Computed values

We ran HSE06 on Sr2RuGa in R3m (+1.5% biaxial strain parallel to (0001)) and found that its computed band gap is 0.0 eV.

Experiment gives Mg0.25Zn0.75O (alloy, wurtzite, P63mc) a band gap of 3.8 eV (film, 300 K, optical absorption). We ran r²SCAN on MgZn3O4 in Cmmm and found that its computed band gap is 2.0 eV.